orthorhombic In1 S3 Sb1 (space group Cmc21)
functional: r²SCAN+D3(BJ)
lowest optical phonon at the zone centre (negative if imaginary): 29.66 cm⁻¹

Al3AsSb2 (space group P3m1)
functional: r²SCAN+SOC
hole mass (harmonic mean over directions): 0.199 m_e

tetragonal Ni2 Si2 Zr1 (space group I4/mmm)
functional: PBEsol+DMFT
largest lasting moment of a d shell in the paramagnet: 0.059 μB
largest instantaneous moment of a d shell: 0.966 μB
mass enhancement of the quasiparticles: 1.139

tetragonal Al6 Ti1 V1 (space group P4/mmm)
functional: HSE06
calculated band gap: 0.00 eV

trigonal As2 Cd2 Mg1 (space group P-3m1)
functional: r²SCAN+rVV10
hole mass (harmonic mean over directions): 0.372 m_e

Al3GaSb2Bi2 (space group Fmm2)
functional: r2SCAN
lowest optical phonon at the zone centre (negative if imaginary): 54.06 cm⁻¹

monoclinic Al1 K2 Lu1 O4 (space group P2/m)
functional: HSE06+BSE
remark: doubtful
binding energy of the lowest direct exciton: 0.746 eV
refractive index at 589 nm with excitons: 1.894

MgCdTe2 (space group Cm)
functional: revPBE0
volume: 35.2 Å³ per atom

SrSnP2O8 (space group P-3)
functional: HSE06
electron effective mass: 0.58 electron masses

TiCoPdGa (space group I-4m2), at 4 GPa
functional: r2SCAN
lowest optical phonon at the zone centre (negative if imaginary): 138.2 cm⁻¹

Li4BaAs2 (space group R-3m)
functional: PET-OMAD-S (machine-learned potential)
remark: doubtful
mean lattice thermal conductivity at 300 K: 2.612 W/(m K)
lattice thermal conductivity across the c axis at 300 K: 2.849 W/(m K)
lattice thermal conductivity along the c axis at 300 K: 2.139 W/(m K)
mean lattice thermal conductivity at 300 K with a single isotope of each element: 2.635 W/(m K)

V3S3SeTe2 (space group Cm)
functional: PBEsol+SOC
magnetic moment: 0.24 μB per atom

PbCO2Cl (space group C2/m), -2% biaxial strain in the (010) plane
functional: SOGGA
calculated smallest direct gap: 2.945 eV

trigonal Al2 Cu2 Rh1 (space group P3m1)
functional: AM05
formation energy: -0.33 eV per atom

cubic Al1 Fe1 Hf1 Ir1 (space group F-43m)
functional: HSE06
bulk modulus: 215 GPa

hexagonal Au1 Cu1 In2 O4 (space group P-6m2), at 4 GPa
functional: r2SCAN
volume: 13.8 Å³ per atom

tetragonal Co2 Ru1 V1 (space group P4/mmm)
functional: BEEF-vdW
remark: without LO-TO splitting
highest zone-center phonon: 238 cm⁻¹

orthorhombic yttrium orthoaluminate (YAlO3) (space group Imma), -1% uniaxial strain along [100]
functional: PET-MAD-S 1.6 (machine-learned potential)
volume: 10.1 Å³ per atom
experiment: unstrained YAlO3 (P63/mmc): volume = 12.34 Å³/atom (diffraction)

trigonal I2 Sr2 Te1 (space group P-3m1), +1% biaxial strain in the (0001) plane
functional: r²SCAN+D3(BJ)
lowest optical phonon at the zone centre (negative if imaginary): 44.96 cm⁻¹

monoclinic Bi1 Mg4 N6 Sb1 (space group Cm)
functional: r2SCAN
volume: 14.0 Å³ per atom

L12 FePd3
functional: PBEsol
volume: 14.0 Å³ per atom

La2PdCuGe2 (space group P-6m2)
functional: HSE06
remark: without LO-TO splitting
highest zone-center phonon: 220 cm⁻¹

tetragonal Ca1 N4 Sr1 Ti2 (space group P4mm)
functional: PET-OMat-S (machine-learned potential)
elastic constant C44: 48.90 GPa
Poisson's ratio (Hill average): 0.330

tetragonal Co5 Ti4 W1 (space group P4/mmm)
functional: SevenNet-0 (machine-learned potential)
formation energy: -0.30 eV per atom